Calculated properties

Co5 Fe1 Mn1 Pt1 (Pmmm) was studied in DFT (PBE), where its density of states within about 0.2 eV of the Fermi level equals 1.138 states/eV per atom, its spin polarisation near the Fermi level equals -52.14 % and its largest spin moment on one atom equals 3.029 μB.
Within MACE-MPA-0 (machine-learned potential), O6 Pb2 Sn1 Ti1 (P4/mmm) is found to have a lowest optical phonon at the zone centre (negative if imaginary) of -235.6 cm⁻¹.
Within DFT (PBE), InSe (Pnnm) is found to have a formation energy of -0.48 eV per atom. In experiments on InSe (phase not stated), the formation enthalpy is -28.2 kcal/mol (298 K, combustion calorimetry).
ordered FeSe0.5Te0.5 (P3m1) was studied in LDA (VWN), where its net magnetic moment equals 0.00 μB per atom.
Within SevenNet-0 (machine-learned potential), alpha-NaOH (Cmcm) (at p = 3 GPa) is found to have a volume of 10.2 Å³ per atom. Experiment gives NaOH (P21/m) at ambient pressure a volume of 10.98 Å³/atom (diffraction).
alpha-Si3N4 (uniaxial strain ∥ [11-20]: -2.4%) was studied in HSE06@PBE, where its calculated band gap equals 6.18 eV. In experiments on unstrained Si3N4 (P31c), the optical gap is 5.6 eV (powder, diffuse reflectance edge).
AlBAs2 (I212121) was studied in DFT (r2SCAN), where its lattice constant a equals 5.247 Å, its lattice constant b equals 5.360 Å, its lattice constant c equals 20.45 Å, its density equals 4.333 g/cm³, its mean distance to the nearest neighbour equals 2.203 Å and its shortest distance from As to its first shell of neighbours equals 2.126 Å.
Ga2O3 (Pbcn) was studied in HSE06+D3(BJ)-ATM, where its calculated smallest direct gap equals 4.378 eV. When Ga2O3 (β, C2/m) is measured, the smallest direct gap is 4.9 eV (ARPES).
Within CHGNet 0.3.0 (machine-learned potential), I2 K1 Li1 O8 (R-3m) (at p = 5 GPa) is found to have a volume of 14.5 Å³ per atom.
In2GaAlO6 (P-6m2) (+2.25% uniaxial strain along [0001], other dimensions held) was studied in HSE06@PBE, where its calculated smallest direct gap equals 3.561 eV.
Pb3 S5 Se1 Sn3 (Cm) (-1.5% biaxial strain parallel to (001)) was studied in PBE0, where its calculated smallest direct gap equals 0.556 eV.
Within PET-OMat-S (machine-learned potential), a two-dimensional crystal of Al1 N1 (remark: without LO-TO splitting) is found to have a highest zone-center phonon frequency of 858 cm⁻¹.